DFT results

We ran DFT-LDA on TaRe2 [I4/mmm] and found that its volume is 15 Å³/atom. We ran GGA-PBE on Zr$_4$CdAlC$_2$ [P-6m2, No. 187] ((0001) in-plane biaxial strain of +0.75%) and found that its volume is 18 Å³/atom. When CaLa$_4$HgSe$_8$ [I-4, No. 82] is calculated with PW91, the computed smallest direct gap is 0.434 eV. When ordered Hf$_{0.5}$Zr$_{0.5}$SiO$_4$ [I-4m2, No. 119] is calculated with MACE-MPA-0 (machine-learned potential), the elastic constant C44 is 95.85 GPa. We ran GGA-PBEsol on IrCo2 [P-3m1] (+1.2% uniaxial strain along [0001]) (remark: not the ground state) and found that its net moment is 1.1 μB/atom. When wurtzite ZnS [P63mc] (started as wurtzite) is calculated with GW (G0W0@LDA), the computed smallest direct gap is 3.362 eV. In the lab, it shows a band gap of 3.91 eV (2H, 2 K, gap at Gamma). When ordered Mn$_3$In$_{0.5}$Ga$_{0.5}$C [P4/mmm, No. 123] is calculated with r2SCAN meta-GGA (remark: doubtful: it includes the strain energy of another functional's geometry), the energy of formation is -0.1 eV/atom. When ordered WS$_{0.5}$Se$_{1.5}$ [P3m1, No. 156] ([1-100] axis strained by +1.5%, remaining dimensions unchanged) is calculated with rVV10, the energy relative to the unstrained cell is 2.317 meV/atom and the uniaxial stress, positive in tension is 2.703 GPa. We ran MACE-MPA-0+D3(BJ) (machine-learned potential) on ScTaO4 [I-4m2] and found that its shear modulus (Hill average) is 55.67 GPa, its Young's modulus (Hill average) is 150.7 GPa, its elastic constant C11 is 358.1 GPa, its elastic constant C12 is 105.1 GPa, its elastic constant C13 is 120.9 GPa and its elastic constant C33 is 194.1 GPa. We ran DFT-LDA on Sn3Si5 [Cm] (at 8 GPa) and found that its computed band gap is 0.0 eV. We ran GGA-PBE on Ga$_2$Al$_2$GeO$_8$ [Cm, No. 8] ((001) in-plane biaxial strain of +1.6%) and found that its longest distance from Al to its first shell of neighbours is 2.029 Å and its strain normal to the (001) plane is -0.982 %. When HfSi2N4 [P21/m] is calculated with HSE06@PBE, the computed band gap is 3.6 eV. When PbMgZr2O6 [R3m] is calculated with SevenNet-0 (machine-learned potential), the lowest optical phonon at the zone centre (negative if imaginary) is -166.0 cm⁻¹. When ordered ZrSe$_{1.5}$S$_{0.5}$ [Cm, No. 8] ((100) in-plane biaxial strain of +0.5%) is calculated with PBE+D3(BJ), the longest distance from Zr to its first shell of neighbours is 2.701 Å and the strain normal to the (100) plane is -0.195 %. We ran CHGNet 0.3.0 (machine-learned potential) on LaNi$_2$ [P6/mmm, No. 191] and found that its volume is 19 Å³/atom. Measurements on LaNi2 (Fd-3m) find a volume of 16.56 Å³/atom (diffraction). When Ga3SbAs2 [P3m1] is calculated with r2SCAN meta-GGA, the bulk modulus is 65 GPa. We ran r2SCAN meta-GGA on NbVN$_2$ [Pmm2, No. 25] ((001) in-plane biaxial strain of +1.6%) and found that its lowest optical phonon at the zone centre (negative if imaginary) is 258.9 cm⁻¹. We ran PBE+D3(BJ) on InB$_2$N$_3$ [Cm, No. 8] and found that its volume is 11 Å³/atom. We ran GGA-PBE on ordered Ge$_{0.5}$Si$_{0.5}$O$_2$ [P-42$_1$m, No. 113] (keeping the SnSiO$_4$ lattice) (remark: doubtful) and found that its static permittivity is 69. We ran r2SCAN meta-GGA on AgCuAuSn [F-43m] and found that its mean Fermi velocity is 11.21 10⁵ m/s. We ran GGA-PBEsol on beta-MnO$_2$ [P4$_2$/mnm, No. 136] (+2.4% biaxial strain in (001), no Poisson relaxation) and found that its mean distance to the nearest neighbour is 1.881 Å, its shortest distance from O to its first shell of neighbours is 1.881 Å and its longest distance from O to its first shell of neighbours is 1.925 Å. We ran LAK on Ca$_2$PbCl$_6$ [P-3m1, No. 164] and found that its hole mass (harmonic mean over directions) is 1.361 m_e. When CuAu-I ordered InGaAs2 [P-4m2] is calculated with PBE+D3(BJ), the volume is 26 Å³/atom. When CoNi$_2$Si$_6$ [I4/mmm, No. 139] (+1% axial strain in the [100] direction) is calculated with GGA-PBE, the density of states within about 0.2 eV of the Fermi level is 0.174 states/eV per atom, the energy relative to the unstrained cell is 0.760 meV/atom and the uniaxial stress, positive in tension is 1.831 GPa.